First-principles data

Calculations on In5Mn2Hf4 [Pbam] with DFT-r2SCAN yield a largest local moment of 2.94 μ_B, a saturation magnetization of 0.19 T, a magnitude of the spin polarisation P at the Fermi energy of 21 % and an E(lowest non-FM order) − E(FM) of 12 meV per magnetic atom. Calculations on Co2Tb3Ge4 [C2/m] with DFT-r2SCAN (remark: 4f moments left out) yield a largest local moment of 1.09 μ_B, a saturation magnetization of 0.00 T, a magnitude of the spin polarisation P at the Fermi energy of 0.00 % and an E(lowest non-FM order) − E(FM) of -47.1 meV per magnetic atom. With r2SCAN+rVV10, we obtain for FeHg12Mg3S16 [I-43m] (remark: the magnetic order is undecided) a largest local moment of 3.29 μ_B, a saturation magnetization of 0.00 T and an E(lowest non-FM order) − E(FM) of -2 meV per magnetic atom. With r2SCANh, we obtain for low-temperature V3O5 a largest local moment of 1.53 μ_B, a saturation magnetization of 0.71 T and an E(lowest non-FM order) − E(FM) of 4 meV per magnetic atom. Experimentally, it has an ordered moment of 0.67 μB (for V, 1.5 K, neutron powder diffraction).